tetragonal NiAu4 intermetallic (No. 87); DFT-HSE06; atomic volume: 16.2 Å3/atom
Pb2SnSe3 (Imm2); PET-OMAD-S (machine-learned potential); atomic volume: 27.8 Å3/atom
rhombohedral CdHg3Se2Te2 (No. 160); PET-MAD-S 1.6 (machine-learned potential); atomic volume: 32.5 Å3/atom
Au2AgIn2Sn (P-4m2); DFT-PBEsol; atomic volume: 22.6 Å3/atom
cubic LiScAgAl intermetallic (No. 216); mBEEF; atomic volume: 16.8 Å3/atom
tetragonal AuCuHgS4Sn (No. 82); PBE0; atomic volume: 22.8 Å3/atom
tetragonal cobalt monoaluminide (CoAl) (No. 123); EAM (force field); atomic volume: 13.1 Å3/atom
antiperovskite CSnY3; r2SCAN-L; atomic volume: 23.2 Å3/atom
tetragonal Ta2W intermetallic (No. 139); DFT-PBEsol; atomic volume: 16.9 Å3/atom
TaBiO5 (C2/c); PET-OMat-S (machine-learned potential); atomic volume: 17.9 Å3/atom
cubic strontium magnesium molybdenum oxide; DFT-r2SCAN; atomic volume: 12.3 Å3/atom [experimental value: Sr2MgMoO6 (P-1): volume = 12.29 Å³/atom (diffraction)]
monoclinic AlB2GaP4 (No. 6); DFT-r2SCAN; atomic volume: 15.9 Å3/atom